{"formula": "Co4 Pd1", "sg": "Cmcm", "xc": "SevenNet-l3i5 (machine-learned potential)", "bulk modulus B [GPa]": 210}
{"formula": "ordered AlAs0.5P0.5", "sg": "P3m1", "xc": "DFT-LDA", "bulk modulus B [GPa]": 81}
{"formula": "rock-salt CrN", "sg": "Fm-3m", "xc": "DFT (PBE)", "remark": "not the ground state; doubtful", "bulk modulus B [GPa]": 198, "expt.": "bulk modulus = 257 GPa (powder, 300 K, synchrotron X-ray diffraction in a large-volume press)"}
{"formula": "LuBiGa2O6", "sg": "P-3m1", "xc": "SevenNet-l3i5 (machine-learned potential)", "bulk modulus B [GPa]": 162}
{"formula": "F4 Mg1 Mn1", "sg": "Cmmm", "xc": "DFT (PBE)", "bulk modulus B [GPa]": 90}
{"formula": "N2 Sc1 Ti1", "sg": "P4mm", "xc": "PET-OMat-S (machine-learned potential)", "bulk modulus B [GPa]": 223}
{"formula": "C1 Ca3 Se1", "sg": "Pm-3m", "xc": "DFT (PBEsol)", "bulk modulus B [GPa]": 50}
{"formula": "ordered Si0.5Sn0.5", "sg": "P-6m2", "xc": "DFT (PBEsol)", "bulk modulus B [GPa]": 62}
{"formula": "beta-LiPb", "sg": "Pm-3m", "xc": "DFT (PBE)", "bulk modulus B [GPa]": 32}
{"formula": "Li2 O6 Sb1 Ta1", "sg": "P4/m", "xc": "SevenNet-l3i5 (machine-learned potential)", "bulk modulus B [GPa]": 144}
{"formula": "Co1 Si4 Ti1", "sg": "Amm2", "xc": "SevenNet-l3i5 (machine-learned potential)", "bulk modulus B [GPa]": 137}
{"formula": "Re1 V2 W1", "sg": "Fm-3m", "xc": "PET-OMat-S (machine-learned potential)", "bulk modulus B [GPa]": 260}